Computed values

| formula | symmetry | system | functional | remark | least direct gap by G0W0 from r2SCAN [eV] | excess of the least direct gap over the band gap by G0W0 from r2SCAN [eV] | experiment |
|---|---|---|---|---|---|---|---|
| Na2PtH4 | I4/mmm | start: r²SCAN | G0W0 from r2SCAN | - | 4.47 | 0.02 | - |
| NaInS2 | R-3m, No. 166 | start: r²SCAN | G0W0 from r2SCAN | - | 3.53 | 0.24 | - |
| vacancy-ordered double perovskite Cs2SnBr6 | Fm-3m, No. 225 | start: r²SCAN | G0W0 from r2SCAN | - | 3.60 | 0.02 | - |
| Ca3AsN | Pnma | start: r²SCAN | G0W0 from r2SCAN | - | 2.11 | 0.00 | - |
| LiBF4 | I41/amd, No. 141 | - | G0W0 from r2SCAN | - | 14.82 | 0.00 | - |
| AgInP2Se6 | P-31c, No. 163 | start: r²SCAN | G0W0 from r2SCAN | - | 1.67 | 0.11 | - |
| BeB2S4 | I-4 | start: r²SCAN | G0W0 from r2SCAN | - | 3.80 | 0.00 | - |
| Pa2O4S | R-3m, No. 166 | start: r²SCAN | G0W0 from r2SCAN | - | 3.20 | 0.16 | - |
| SrHgO2 | R-3m, No. 166 | start: r²SCAN | G0W0 from r2SCAN | - | 4.88 | 0.25 | - |
| Cs2LiP | P63/mmc, No. 194 | - | G0W0 from r2SCAN | - | 1.05 | 0.00 | - |
| Cs2ThCl6 | Fm-3m, No. 225 | start: r²SCAN | G0W0 from r2SCAN | - | 8.03 | 0.00 | - |
| ThTe3 | P21/m, No. 11 | start: r²SCAN | G0W0 from r2SCAN | - | 1.39 | 0.12 | - |
| MgSiAs2 | P21, No. 4 | start: r²SCAN | G0W0 from r2SCAN | - | 2.09 | 0.00 | MgSiAs2 (I-42d): band gap 1.83 eV |
| rock-salt RbBr | Fm-3m, No. 225 | start: r²SCAN | G0W0 from r2SCAN | - | 7.41 | 0.00 | band gap 7.2 eV (rock salt, mostly low-temperature values) |
| TlPt2S3 | P-3m1, No. 164 | - | G0W0 from r2SCAN | - | 1.37 | 0.07 | - |
| LiAs | P21/c, No. 14 | - | G0W0 from r2SCAN | - | 1.43 | 0.23 | - |
| AlNbO4 | P-421m, No. 113 | - | G0W0 from r2SCAN | - | 4.13 | 0.00 | - |
| CsAg2AuTe2 | P1, No. 1 | start: r²SCAN | G0W0 from r2SCAN | - | 1.72 | 0.07 | - |
| CaO | Pm-3m, No. 221 | - | G0W0 from r2SCAN | - | 5.81 | 0.35 | CaO (Fm-3m): smallest direct gap 7.08 eV (assigned to Γ though others put the least direct gap at X, at an unstated temperature) |
| Ca3As4 | P21/c | start: r²SCAN | G0W0 from r2SCAN | - | 1.31 | 0.39 | - |
| GaSeBr | Pnnm, No. 58 | start: r²SCAN | G0W0 from r2SCAN | - | 3.91 | 0.00 | - |
| NaBePO4 | I-4, No. 82 | - | G0W0 from r2SCAN | - | 9.89 | 0.11 | - |
| LuAlCl6 | R3, No. 146 | start: r²SCAN | G0W0 from r2SCAN | - | 7.98 | 0.05 | - |
| InBF4 | I-42m, No. 121 | start: r²SCAN | G0W0 from r2SCAN | - | 7.79 | 0.11 | - |
| double perovskite Sr2SmNbO6 | - | - | G0W0 from r2SCAN | 4f levels left out | 5.41 | 0.08 | - |
| Rb2Se3 | Cmc21, No. 36 | - | G0W0 from r2SCAN | - | 2.25 | 0.07 | - |
| Tl3InS4 | P-3m1, No. 164 | start: r²SCAN | G0W0 from r2SCAN | - | 1.51 | 0.91 | - |
| SrGe(BO3)2 | P21/c, No. 14 | start: r²SCAN | G0W0 from r2SCAN | - | 7.63 | 0.01 | - |
| Ba2B6O11 | Fdd2, No. 43 | start: r²SCAN | G0W0 from r2SCAN | - | 8.67 | 0.00 | - |
| wadsleyite (Mg2SiO4) | - | - | G0W0 from r2SCAN | - | 8.37 | 0.02 | Mg2SiO4 (forsterite, Pnma): band gap 7.8 eV |
| CdS2O7 | P21/c, No. 14 | start: r²SCAN | G0W0 from r2SCAN | - | 8.04 | 0.00 | - |
| AgScP2Se6 | P-31c, No. 163 | start: r²SCAN | G0W0 from r2SCAN | - | 2.73 | 0.08 | - |